First-principles data

TiHf2S5Se [Cm, no. 8], uniaxial strain ∥ [100]: +4.5% by rVV10 (remark: without LO-TO splitting) -> top zone-centre optical mode 324 cm-1
Ag2RbFrTe2 [P-3m1, no. 164], P = 3 GPa by PET-MAD-S 1.6+D3(BJ) (machine-learned potential) (remark: without LO-TO splitting) -> top zone-centre optical mode 153 cm-1
LaCo4Al3 [R-3m], on the lattice of LaPt4Al3 by GGA-PBEsol (remark: without LO-TO splitting) -> top zone-centre optical mode 383 cm-1
TaS2 (tantalum(IV) sulfide) [R-3m, no. 166] by optPBE-vdW (remark: without LO-TO splitting) -> top zone-centre optical mode 363 cm-1; vs observed: TaS2 (2H, P63/mmc): highest zone-centre phonon 400 cm⁻¹ (Raman spectroscopy)
Sn2PbSiO8 [C2/m] by GGA-PBEsol (remark: without LO-TO splitting) -> top zone-centre optical mode 753 cm-1
Sn2CdPbSe4 [P2/m, no. 10], (001) biaxial strain, ε = +1.6% by PET-OMAD-S (machine-learned potential) (remark: without LO-TO splitting) -> top zone-centre optical mode 145 cm-1
Hg3Se2Te [C222] by PET-OMAD-S+D3(BJ) (machine-learned potential) (remark: without LO-TO splitting) -> top zone-centre optical mode 178 cm-1
chalcopyrite copper gallium telluride, uniaxial strain ∥ [110]: -1.5% by GGA-PBEsol (remark: without LO-TO splitting) -> top zone-centre optical mode 208 cm-1